Calculated properties

compound & space group & system & functional & volume [Å³ per atom] & expt. \\
\hline
ZrGeSiO6 & P2 & at 5 GPa & DFT (PBEsol) & 17.3 & - \\
WMo$_{7}$ & #10 & +1.2% (100) biaxial strain & PET-MAD-S 1.6 (machine-learned potential) & 16.1 & - \\
GaAl$_{4}$P$_{3}$As$_{2}$ & #44 & +3% (001) biaxial strain & CHGNet 0.3.0 (machine-learned potential) & 22.0 & - \\
ZnSc2TiO6 & R3 & - & DFT-LDA & 10.6 & - \\
SnGe$_{3}$Si$_{2}$N$_{8}$ & #6 & +2% (001) biaxial strain & DFT (PBEsol) & 12.6 & - \\
BaPbSn2O6 & P42/mcm & - & DFT (PBE) & 14.4 & - \\
Sc2CuGeN4 & P-6m2 & - & DFT (PBE) & 12.5 & - \\
BaTaO$_{3}$ & #221 & - & r2SCAN meta-GGA & 13.7 & - \\
Ga2AlAs3 & Imm2 & - & PET-OMat-S (machine-learned potential) & 23.7 & - \\
trigonal tellurium & #154 & - & DFT (PBE) & 35.0 & volume = 33.99 Å³/atom (diffraction) \\
Sc$_{3}$In$_{2}$N$_{5}$ & #139 & - & DFT (PBEsol) & 11.8 & - \\
In$_{2}$Ga$_{2}$SSe$_{3}$ & #156 & -2% (0001) biaxial strain & PBE+D3(BJ) & 25.4 & - \\
PdNiIn$_{3}$ & #156 & uniaxially strained by +1.5% along [0001] & DFT (PBE) & 19.8 & - \\
AsTaF$_{8}$ & #65 & - & PET-MAD-S 1.6+D3(BJ) (machine-learned potential) & 14.1 & - \\
MgZn$_{7}$O$_{8}$ & #156 & -1% (0001) biaxial strain & rigid-ion Morse (force field) & 11.6 & - \\
In$_{4}$PAs$_{2}$Sb & #38 & - & DFT (PBEsol) & 29.1 & - \\